First-principles data

- ordered Hf0.5Zr0.5O2 (P-4m2, No. 115), -0.8% biaxial strain in the (001) plane: SevenNet-0+D3(BJ) (machine-learned potential) volume 11.1 Å^3/atom
- BiTeCl, 2D slab, -1.6% uniaxial strain along a shortest lattice vector: GGA-PBEsol min. optical phonon freq. at Γ (imag. as negative) 96.82 1/cm
- rutile CrO2: GGA-PBEsol lattice constant a 4.400 angstrom, unit cell dimension c 2.895 angstrom, volumetric mass density 4.978 g/cc, average nearest-neighbor distance 1.887 angstrom, smallest first-neighbour distance of chromium 1.887 angstrom, largest Cr–ligand distance in the first coordination shell 1.895 angstrom [experiment: a = 4.421, c = 2.916 Å (rutile), density = 4.9 g/cm³]
- Sn2CSe6 (C222, No. 21), at 3 GPa: GGA-PBEsol lattice constant a 5.913 angstrom, lattice parameter b 12.74 angstrom, unit cell dimension c 7.124 angstrom, volumetric mass density 4.476 g/cc, average nearest-neighbor distance 2.218 angstrom, smallest first-neighbour distance of selenium 1.963 angstrom
- Bi3ScSe3Te3, 2D slab: DFT-LDA (remark: doubtful) ionization energy 6.09 eV
- Sn3S2Se (C2/m, No. 12), +2% uniaxial strain along [001]: rSCAN hole effective mass (harmonic mean over directions) 0.130 m0
- Al5InN4As2 (Cm, No. 8), +1.2% uniaxial strain along [001]: GGA-PBEsol lattice constant a 12.65 angstrom, lattice parameter b 3.451 angstrom, unit cell dimension c 8.306 angstrom, volumetric mass density 4.314 g/cc, average nearest-neighbor distance 2.026 angstrom, smallest first-neighbour distance of indium 2.131 angstrom
- BaPbHf2O6 (Pmm2, No. 25): r²SCAN lattice constant a 4.149 angstrom, lattice parameter b 8.289 angstrom, unit cell dimension c 4.161 angstrom, volumetric mass density 9.255 g/cc, average nearest-neighbor distance 2.185 angstrom
- ordered Cd0.2Zn0.8Te (I-4m2, No. 119), +1% biaxial strain in the (001) plane: bond-order (force field) E_strain 0.897 meV/atom, mean biaxial stress (tension positive) 0.493 GPa
- HfSiC2 (Pmm2, No. 25): DFT-LDA calculated VBM–CBM gap 0.00 eV
- Sr2HfNbO6 (P4/mmm, No. 123): GGA-PBE volume 13.8 Å^3/atom
- Hf3TaTi4Si8 (Pm, No. 6): GGA-PBE (remark: doubtful: the average over energy may be far from the value at the Fermi level itself, and can even change the other way) density of states N(E) averaged over approximately E_F ± 0.4 eV 0.369 states/eV per atom
- Hg2H (P-3m1, No. 164): PBE+D3 formation energy per atom 0.40 eV atom⁻¹
- HfSSe, sheet: vdW-DF-C09 min. optical phonon freq. at Γ (imag. as negative) 107.6 1/cm
- LiAlSi (P4/nmm, No. 129): GGA-PBE density of states N(E) averaged over approximately E_F ± 0.2 eV 0.166 states/eV per atom
- Pt2AgZn (Pmmm, No. 47), -1% biaxial strain in the (100) plane: optB88-vdW volume 15.6 Å^3/atom